Simulation summary

VSn4S5Se5 [P3m1] / HSEsol / largest spin moment on one atom: 1.391 μB
manganese germanide (Mn2Ge) [I4/mmm], (100)-oriented surface, 8.8 Å thick film / DFT-HSE06 (remark: doubtful: the result may have an error that comes from the set-up or the analysis) / largest spin moment on one atom: 4.345 μB
K2MnHgCl6 [P-1], (110) surface, 14.4 Å film / r2SCAN+rVV10 (remark: not the ground state) / largest spin moment on one atom: 4.421 μB
ytterbium iron germanide (YbFe2Ge2) [I4/mmm], (100)-oriented surface, 5.8 Å thick film / DFT-HSE06 (remark: doubtful: the result may owe much to the strain of another method's geometry) / largest spin moment on one atom: 2.727 μB
MgLa2FeS6 [R-3] / DFT-HSE06 / largest spin moment on one atom: 2.371 μB
bismuth manganese trioxide [Pnma], (001)-oriented surface, 10.8 Å thick film / DFT-HSE06 / largest spin moment on one atom: 3.518 μB
CaIrO3 [Cmcm], (110) surface, 6.0 Å film / DFT-r2SCAN (remark: doubtful) / largest spin moment on one atom: 0.372 μB
indium manganese zirconium sulfide (In2MnZr2S6) [C2/m] / r2SCAN+rVV10 (remark: not the ground state) / largest spin moment on one atom: 4.434 μB
titanium tantalum oxide (TiTaO4) [P2/c], (010)-oriented surface, 11.3 Å thick film / DFT-HSE06 / largest spin moment on one atom: 0.754 μB
lead titanium oxide (Pb3TiO5) [P2_1], lithium-on-lead substitution (site 2 of 3), 1 of 12 replaced / DSH (remark: doubtful: the result may have an error that comes from the set-up or the analysis) / largest spin moment on one atom: 0.273 μB
Fe3Ca3Si2SbO14 [P321] / r2SCAN+rVV10 (remark: not the ground state) / largest spin moment on one atom: 3.909 μB
WGdO4Cl [C2/m] / HLE17 / largest spin moment on one atom: 6.653 μB
cesium tin gallium fluoride (CsSnGaF6) [P1], neutral fluorine monovacancy (site 2 of 6), 27-atom simulation cell / DFT-PBEsol (remark: doubtful: differences from other cells or methods may come from unequal k-meshes, smearings or other settings) / largest spin moment on one atom: 0.182 μB
indium tin bromide (InSn2Br5) [Fmmm], zinc-on-indium substitution, 1 of 4 replaced / DFT-r2SCAN / largest spin moment on one atom: 0.414 μB
perovskite RuYO3, (001)-oriented surface, 10.2 Å thick film / DFT-r2SCAN (remark: doubtful: a missing or small moment may come from starting with too little spin, or none) / largest spin moment on one atom: 0.773 μB
disodium hexafluoroiridate [P-31m] / DFT-r2SCAN / largest spin moment on one atom: 0.605 μB
CuNaK2F6 elpasolite / DFT-PBEsol / largest spin moment on one atom: 1.127 μB
BN [F-43m], Mn substituting for B, 1 in 27 / mBEEF (remark: doubtful: differences from other cells or methods may come from unequal k-meshes, smearings or other settings) / largest spin moment on one atom: 3.509 μB
barium iridium palladium oxide (BaIrPdO6) [P312] / r2SCAN+rVV10 / largest spin moment on one atom: 1.213 μB
copper rhodium fluoride (CuRhF6) [P-31c] / DFT-PBEsol / largest spin moment on one atom: 0.775 μB
wolframite-type nickel(II) molybdate [P2/c] / LAK (remark: not the ground state) / largest spin moment on one atom: 1.669 μB; vs measured: NiMoO4 (C2/m): ordered moment = 1.62 μB (for Ni, 1.5 K, neutron powder diffraction)
intermetallic La5Ru3Al2 [I2_13], manganese-on-ruthenium substitution, 1 of 12 replaced / DFT-r2SCAN / largest spin moment on one atom: 3.714 μB
rubidium erbium oxide (RbErO2) [R-3m] / DFT-HSE06 / largest spin moment on one atom: 2.900 μB
lithium uranium oxide (Li3UO4) [I4/mmm], (100)-oriented surface, 8.9 Å thick film / DFT-r2SCAN / largest spin moment on one atom: 1.108 μB
AsOF [Cc], Ge substituting for As, 1 in 12 / DFT-HSE06 (remark: doubtful: differences from other cells or methods may come from unequal k-meshes, smearings or other settings) / largest spin moment on one atom: 0.175 μB
thulium orthovanadate [I4_1/amd], (100)-oriented surface, 7.1 Å thick film / DFT-PBEsol / largest spin moment on one atom: 1.831 μB
scandium vanadium oxide (ScVO3) [R-3], (10-11)-oriented surface, 8.5 Å thick film / DFT-r2SCAN / largest spin moment on one atom: 1.634 μB
Cs2NaFeCl6 double perovskite [Fm-3m], (110) surface, 14.5 Å film / HISS / largest spin moment on one atom: 4.258 μB
HoH2O2Cl [P2_1/m], (010)-oriented surface, 3.6 Å thick film / PBEsol+SOC / largest spin moment on one atom: 3.724 μB
americium diiodide [P2_1/c], (001)-oriented surface, 7.6 Å thick film / DFT-HSE06 / largest spin moment on one atom: 6.706 μB
strontium silver chromium telluride (SrAgCrTe3) [P2_1/m], (001)-oriented surface, 9.4 Å thick film / HSEsol / largest spin moment on one atom: 3.647 μB
plutonium(III) oxybromide [P4/nmm], (100)-oriented surface, 10.1 Å thick film / DFT-HSE06 / largest spin moment on one atom: 4.354 μB